Computed values

Q: What does LDA give for CoBi2GeO6 in R3 (-2.25% equibiaxial strain in (0001), other strain components zero)?
A: The calculated energy gap is 0.00 eV.

Q: What does PBEsol give for dhcp Au (+0.75% uniaxial deformation along [0001])?
A: The calculated energy gap is 0.00 eV.
In experiments on unstrained Au (Fm-3m), the band gap is 0 eV (a metal, no gap).

Q: What does PBEsol give for TiSiC2 in P3m1 ((11-20) biaxial strain, ε = -1.5%)?
A: The calculated energy gap is 0.43 eV.

Q: What does HSE06 give for ordered Zr0.5Ti0.5O2 in Cmmm (+2% equibiaxial strain in (001), other strain components zero)?
A: The calculated energy gap is 3.49 eV.
When unstrained Zr0.5Ti0.5O2 (alloy, Pbcn) is measured, the band gap is 3.65 eV (diffuse reflectance at room temperature).

Task: estimate the HSE06@PBE result for a sheet of ZrPtS2Se2 (uniaxially strained by +4.5% along a shortest lattice vector, transverse dimensions unchanged).
Answer: calculated energy gap 1.25 eV

Task: estimate the PW91 result for InGa2P3 in P3m1.
Answer: calculated energy gap 0.80 eV

Q: What does r2SCAN give for TaCr5N6 in P-6m2 (+3% biaxial strain in the (0001) plane, other dimensions held)?
A: The calculated energy gap is 0.00 eV.

Task: estimate the PBE result for KAg3Se2 in C2/m ((010) biaxial strain, ε = +1.6%).
Answer: calculated energy gap 0.00 eV
In the lab, unstrained KAg3Se2 (C2/m) shows an optical gap of 1.0 eV (roughly, an indirect gap, at an unstated temperature, by UV–vis spectroscopy).

Q: What does HSE06 give for In2BAlN4 in I-4?
A: The calculated energy gap is 2.54 eV.

Task: estimate the PBE result for MnPd in C2/m (pressure: 12 GPa).
Answer: calculated energy gap 0.00 eV
Experiment gives MnPd (P4/mmm) at ambient pressure a band gap of 0 eV (metallic, no gap).

Task: estimate the HSE06@PBE result for Ta2O5 in Pmmn.
Answer: calculated energy gap 4.09 eV
In experiments on Ta2O5 (Amm2), the band gap is 4.0 eV (powder, diffuse reflectance).

Q: What does PBEsol give for V3Ge in Pm-3m?
A: The calculated energy gap is 0.00 eV.
Experiment gives V3Ge (Pm-3n) a band gap of 0 eV (a metal, no gap).

Task: estimate the LDA (VWN) result for ZrNbN2 in R-3m.
Answer: calculated energy gap 0.00 eV

Task: estimate the vdW-DF-C09 result for Mo3Co in P4/mmm (with the lattice vectors of Fe3Co).
Answer: calculated energy gap 0.00 eV

Task: estimate the HSEsol result for Y3Sc2InN6 in P2/m.
Answer: calculated energy gap 1.49 eV

Task: estimate the PBEsol result for Ti4V2CN in P-3m1.
Answer: calculated energy gap 0.00 eV